Computed values

According to MACE-MPA-0 (machine-learned potential), TlNiF3 in Pm-3m (on the lattice of TlPdF3) has a Hill shear modulus of 19.85 GPa, an aggregate Young's modulus Y (VRH) of 49.34 GPa, an elastic stiffness coefficient c11 of 45.10 GPa, an elastic stiffness coefficient c12 of 25.39 GPa, an elastic stiffness coefficient c44 of 31.62 GPa and a ν (Hill average) of 0.243.
According to MACE-MPA-0 (machine-learned potential), ordered Mg2PBr0.5Cl0.5 in No. 82 has a Hill shear modulus of 6.72 GPa, an aggregate Young's modulus Y (VRH) of 18.67 GPa, an elastic stiffness coefficient c11 of 29.47 GPa, an elastic stiffness coefficient c12 of 27.51 GPa, an elastic stiffness coefficient c13 of 24.54 GPa and an elastic stiffness coefficient c33 of 45.05 GPa.
Measurements on SrO (Fm-3m) find a shear modulus of 58.7 GPa, a Young's modulus of 143 GPa (cubic, polycrystal, 293 K, isotropic average from single-crystal data), a C11 of 160.1 GPa (rock salt, single crystal), a C44 of 59.5 GPa (single crystal, 200 K) and a transverse speed of sound of 3.43 km/s (rock salt, polycrystal). According to r2SCAN, rock-salt SrO in Fm-3m has a Hill shear modulus of 59.96 GPa, an aggregate Young's modulus Y (VRH) of 148.2 GPa, an elastic stiffness coefficient c11 of 185.1 GPa, an elastic stiffness coefficient c44 of 54.83 GPa and a vt (polycrystal) of 3.469 km/s.
In experiments on Nb2O6Pb (phase not stated), the Young's modulus is 29 GPa (ceramic, poled). In experiments on Nb2O6Pb (phase not stated), the longitudinal speed of sound is 3300 m/s (ceramic). According to MACE-MPA-0 (machine-learned potential), Nb2O6Pb in No. 15 has a Hill shear modulus of 41.49 GPa, an aggregate Young's modulus Y (VRH) of 106.6 GPa, a ν (Hill average) of 0.284, a longitudinal sound velocity vl (polycrystalline) of 4.595 km/s, a vt (polycrystal) of 2.522 km/s and an elastic Debye temperature θD of 348.7 K.
At the PET-OMat-S (machine-learned potential) level, Zr3Cr2Cu in Cmmm shows a Hill shear modulus of 33.24 GPa, an aggregate Young's modulus Y (VRH) of 89.12 GPa, a ν (Hill average) of 0.341, a longitudinal sound velocity vl (polycrystalline) of 4.427 km/s, a vt (polycrystal) of 2.176 km/s and an elastic Debye temperature θD of 280.8 K.
According to PET-OMat-S (machine-learned potential), LaCoSiP in P4/nmm (on the lattice of LaIrSiP) has a Hill shear modulus of 41.29 GPa, an aggregate Young's modulus Y (VRH) of 103.1 GPa, an elastic stiffness coefficient c11 of 128.0 GPa, an elastic stiffness coefficient c12 of 43.63 GPa, an elastic stiffness coefficient c13 of 44.03 GPa and an elastic stiffness coefficient c33 of 99.16 GPa.
At the PET-MAD-S 1.6 (machine-learned potential) level, NbO5V in No. 129 shows a Hill shear modulus of 44.75 GPa, an aggregate Young's modulus Y (VRH) of 112.1 GPa, an elastic stiffness coefficient c11 of 226.6 GPa, an elastic stiffness coefficient c12 of 47.90 GPa, an elastic stiffness coefficient c13 of 47.94 GPa and an elastic stiffness coefficient c33 of 63.91 GPa.
At the PET-OMat-S (machine-learned potential) level, Y2BiS in Fd-3m shows a Hill shear modulus of 36.13 GPa, an aggregate Young's modulus Y (VRH) of 91.30 GPa, an elastic stiffness coefficient c11 of 151.7 GPa, an elastic stiffness coefficient c12 of 20.62 GPa, an elastic stiffness coefficient c44 of 23.70 GPa and a ν (Hill average) of 0.263.
According to PBEsol, Al3As2Ga3Sb4 in No. 156 has a Hill shear modulus of 29.89 GPa, an aggregate Young's modulus Y (VRH) of 76.12 GPa, an elastic stiffness coefficient c11 of 97.38 GPa, an elastic stiffness coefficient c12 of 38.63 GPa, an elastic stiffness coefficient c13 of 27.42 GPa and an elastic stiffness coefficient c33 of 122.5 GPa.
According to PET-MAD-S 1.6 (machine-learned potential), ordered BaMg0.75Zn0.25 in No. 123 has a Hill shear modulus of 11.73 GPa, an aggregate Young's modulus Y (VRH) of 28.85 GPa, an elastic stiffness coefficient c11 of 28.33 GPa, an elastic stiffness coefficient c12 of 12.03 GPa, an elastic stiffness coefficient c13 of 13.18 GPa and an elastic stiffness coefficient c33 of 26.65 GPa.
At the r2SCAN level, LiTiCoSn in F-43m (on the lattice of LiTiRhSn) shows a Hill shear modulus of 51.78 GPa, an aggregate Young's modulus Y (VRH) of 117.5 GPa, an elastic stiffness coefficient c11 of 117.1 GPa, an elastic stiffness coefficient c12 of 21.71 GPa and an elastic stiffness coefficient c44 of 54.71 GPa.
At the SevenNet-0 (machine-learned potential) level, Ti4NiRh in P4/mmm shows a Hill shear modulus of 38.23 GPa, an aggregate Young's modulus Y (VRH) of 106.8 GPa, an elastic stiffness coefficient c11 of 211.0 GPa, an elastic stiffness coefficient c12 of 147.0 GPa, an elastic stiffness coefficient c13 of 151.6 GPa and an elastic stiffness coefficient c33 of 233.4 GPa.
At the PBEsol level, KHF2 in C2/m (on the lattice of TlHF2) shows a Hill shear modulus of 6.92 GPa, an aggregate Young's modulus Y (VRH) of 17.19 GPa, a ν (Hill average) of 0.243, a longitudinal sound velocity vl (polycrystalline) of 3.468 km/s and a vt (polycrystal) of 2.022 km/s.
According to PET-OMat-S (machine-learned potential), CdPbS4Sn2 in No. 65 has a Hill shear modulus of 24.14 GPa, an aggregate Young's modulus Y (VRH) of 63.43 GPa, a ν (Hill average) of 0.314, a longitudinal sound velocity vl (polycrystalline) of 3.908 km/s, a vt (polycrystal) of 2.037 km/s and an elastic Debye temperature θD of 233.8 K.
As measured, InN (P63mc) has a Debye temperature of 660 K (298 K). According to PBEsol, rock-salt InN in Fm-3m (remark: doubtful) has a Hill shear modulus of 104.8 GPa, a ν (Hill average) of 0.255, a longitudinal sound velocity vl (polycrystalline) of 6.120 km/s, a vt (polycrystal) of 3.509 km/s and an elastic Debye temperature θD of 499.1 K.
At the MACE-MPA-0 (machine-learned potential) level, Br2HK in No. 140 shows a Hill shear modulus of 6.94 GPa, an aggregate Young's modulus Y (VRH) of 17.51 GPa, an elastic stiffness coefficient c11 of 23.54 GPa, an elastic stiffness coefficient c12 of 14.95 GPa, an elastic stiffness coefficient c13 of 5.20 GPa and an elastic stiffness coefficient c33 of 17.00 GPa.
At the MACE-MPA-0 (machine-learned potential) level, Lu4O14PbSn3 in No. 166 shows a Hill shear modulus of 97.23 GPa, an aggregate Young's modulus Y (VRH) of 248.7 GPa, an elastic stiffness coefficient c11 of 329.8 GPa, an elastic stiffness coefficient c12 of 128.5 GPa, an elastic stiffness coefficient c13 of 128.0 GPa and an elastic stiffness coefficient c33 of 265.9 GPa.
According to PET-OMat-S (machine-learned potential), hexagonal magnesium boronitride has a Hill shear modulus of 25.43 GPa, an aggregate Young's modulus Y (VRH) of 70.35 GPa, an elastic stiffness coefficient c11 of 149.1 GPa, an elastic stiffness coefficient c12 of 82.29 GPa, an elastic stiffness coefficient c13 of 57.67 GPa and an elastic stiffness coefficient c33 of 211.8 GPa.
At the MACE-MPA-0 (machine-learned potential) level, MoTlF6 in Fm-3m shows a Hill shear modulus of 2.76 GPa, an aggregate Young's modulus Y (VRH) of 7.72 GPa, an elastic stiffness coefficient c11 of 21.48 GPa, an elastic stiffness coefficient c12 of 8.54 GPa, an elastic stiffness coefficient c44 of 1.42 GPa and a ν (Hill average) of 0.400.
According to PET-OMAD-S (machine-learned potential), Be2BiP3Si2 in No. 5 has a Hill shear modulus of 50.70 GPa, an aggregate Young's modulus Y (VRH) of 125.8 GPa, a ν (Hill average) of 0.241, a longitudinal sound velocity vl (polycrystalline) of 5.929 km/s, a vt (polycrystal) of 3.463 km/s and an elastic Debye temperature θD of 432.6 K.
According to EAM (force field), Co3Ni3Pd2 in No. 156 has a Hill shear modulus of 55.12 GPa, an aggregate Young's modulus Y (VRH) of 148.2 GPa, an elastic stiffness coefficient c11 of 246.6 GPa, an elastic stiffness coefficient c12 of 140.5 GPa, an elastic stiffness coefficient c13 of 100.2 GPa and an elastic stiffness coefficient c33 of 254.3 GPa.
According to PET-OMAD-S (machine-learned potential), Sc4IrAu2Zn in R-3m has a Hill shear modulus of 40.96 GPa, an aggregate Young's modulus Y (VRH) of 109.5 GPa, an elastic stiffness coefficient c11 of 181.6 GPa, an elastic stiffness coefficient c12 of 85.44 GPa, an elastic stiffness coefficient c13 of 65.89 GPa and an elastic stiffness coefficient c33 of 203.8 GPa.
According to PET-MAD-S 1.6 (machine-learned potential), Ba2Rh2Zn in No. 15 has a Hill shear modulus of 17.66 GPa, an aggregate Young's modulus Y (VRH) of 48.17 GPa, a total-energy difference E − E_R-3m of 37.17 meV/atom, a ν (Hill average) of 0.364, a longitudinal sound velocity vl (polycrystalline) of 3.332 km/s and a vt (polycrystal) of 1.541 km/s.
At the PET-MAD-S 1.6 (machine-learned potential) level, CaLa3Pt2Si2 in Cm shows a Hill shear modulus of 21.21 GPa, an aggregate Young's modulus Y (VRH) of 57.27 GPa, a Γ-point frequency of the computational cell's topmost phonon branch of 287.2 cm^-1, a total energy with respect to the Pm-ordered phase of 2.674 meV/atom, a ν (Hill average) of 0.350 and a longitudinal sound velocity vl (polycrystalline) of 3.519 km/s.